Simulation summary

crystal  symmetry  case  measured  functional  result
Sn3ZnO4  Amm2, orthorhombic  (001) plane strained biaxially by -1%  -  MS0  calculated minimum direct band gap 2.205 eV
MgZn2Te3  Imm2, orthorhombic  -  -  HISS  calculated minimum direct band gap 2.884 eV
SiSSe  Ima2, orthorhombic  under an applied pressure of 2 GPa  -  evGW@r²SCAN  calculated minimum direct band gap 4.558 eV
SrZnO2  R-3m, rhombohedral  (10-10) plane strained biaxially by -1%  SrZnO2 (Pnma): band gap 3.95 eV (nanostructure, optical absorption edge)  r²SCAN+D4  calculated minimum direct band gap 3.502 eV
Cs3KRb2Au3F3  Cm, monoclinic  -  -  DFT (r2SCAN)  calculated minimum direct band gap 1.492 eV
CaMoN2  P6_3/mmc, hexagonal  -  -  hybrid DFT (HSE06)  calculated minimum direct band gap 1.715 eV
CsZn2BO3Cl2  R32, rhombohedral  ε_biax = -1.5% in the (0001) plane, all other strains zero  -  RS-DDH  calculated minimum direct band gap 8.110 eV
ZrS2  Pca21  -  -  hybrid DFT (HSE06)  calculated minimum direct band gap 2.010 eV
MgTiRhTl  F-43m, cubic  -  -  hybrid DFT (HSE06)  calculated minimum direct band gap 1.546 eV; directional harmonic mean hole mass ⟨1/mh*⟩⁻¹ 0.719 m0
Ca3Al2As4  C2/c  -  -  DSH  calculated minimum direct band gap 1.893 eV
SrAl2O4  Pnma  at 2.5 GPa  SrAl2O4 (P21) at ambient pressure: band gap 6.5 eV  hybrid DFT (HSE06)  calculated minimum direct band gap 6.288 eV
Mg3N2  P6_3/mmc, hexagonal  (0001) plane strained biaxially by +3%  unstrained Mg3N2 (anti-bixbyite, Ia-3): band gap 2.8 eV  DFT (LDA)  calculated minimum direct band gap 1.315 eV
cubic Cs2NaAlF6  -  (001) plane strained biaxially by +1%  -  hybrid DFT (HSE06)  calculated minimum direct band gap 8.994 eV; E_strained − E_unstrained 0.314 meV atom⁻¹; mean in-plane normal stress in the tension-positive convention 0.308 GPa
Rb2OsO2F4  C2/m, monoclinic  +1.5% shear deformation between [010] and [100]  -  hybrid DFT (HSE06)  calculated minimum direct band gap 3.181 eV
RbIn4I5  I4/m, tetragonal  (001) plane strained biaxially by +0.75%  -  mTASK  calculated minimum direct band gap 3.597 eV
KCd2InSe2S2  Fmm2  -  -  hybrid DFT (HSE06)  calculated minimum direct band gap 1.887 eV